Simulation summary

Task: estimate the DFT-r2SCAN result for a W atom occupying a Zr lattice site in ZrAl3 in C2/m (1 in 8).
Answer: density of states within about 0.4 eV of the Fermi level 0.283 states/eV per atom

Q: What does PBE+D3(BJ) give for a Sn atom occupying a Sb lattice site (site 1 of 3) in BiSb3Se2Te4 in R3m (11.1% Sn) (remark: doubtful: the moment doesn't fit the electron count, so bands are partly filled on this k-mesh)?
A: The net spin moment of the cell is 0.507 μB and the largest spin moment on one atom is 0.054 μB.

Q: What does DFT-PBE give for TiGeSi(001) in C2/c (4.3 Å film)?
A: The work function is 3.90 eV.

Q: What does DFT-PBEsol give for an Al atom occupying a Hg lattice site in K2HgO2 in I4/mmm (1 in 5)?
A: The lattice constant a is 3.885 Å, the lattice constant c is 13.81 Å, the mean distance from the doped site to its 2 nearest neighbours is 1.693 Å and the change in volume per atom is -1.353 %.

Task: estimate the DFT-PBEsol result for the (10-10) surface of Mg3SSe2 in P-3m1 (6.6 Å film).
Answer: theoretical smallest direct gap 0.811 eV

Task: estimate the DFT-PBEsol result for GaAlAs2(010) in Cm (6.0 Å film).
Answer: mean distance to the nearest neighbour 2.453 Å, distance between the film's outermost nuclei 4.515 Å and shortest distance between two atoms 2.436 Å

Q: What does PBE+D3 give for Cd2SbPS6 in Cm?
A: The energy of formation is -0.37 eV per atom.

Q: What does DFT-PBEsol give for NiBi2(001) in C2/m (5.5 Å film) (remark: doubtful: it includes the strain energy of another functional's geometry)?
A: The surface energy is 0.38 J/m².

Task: estimate the PBE+D3 result for a neutral O vacancy (next to 1 Ge and 2 Si) in GeSiO4 in Pmmm (36-atom cell).
Answer: theoretical widest gap near the Fermi level 3.013 eV and theoretical gap between filled and empty levels 3.013 eV

Q: What does PW91 give for orthorhombic MgGeN2?
A: The theoretical band gap is 2.83 eV.
In the lab, MgGeN2 (Pna21) shows a band gap of 4.28 eV (film, optical transmittance).

Q: What does DFT-r2SCAN give for Mo2Te3S in Cm (remark: doubtful: it includes the strain energy of another functional's geometry)?
A: The energy of formation is -0.45 eV per atom.

Q: What does DFT-PBE give for TiMoWReS8 in Pmm2 (remark: doubtful: it includes the strain energy of another functional's geometry)?
A: The energy of mixing from TiMo2ReS8 and TiW2ReS8 in the Pmm2 structure is 2.800 meV/atom.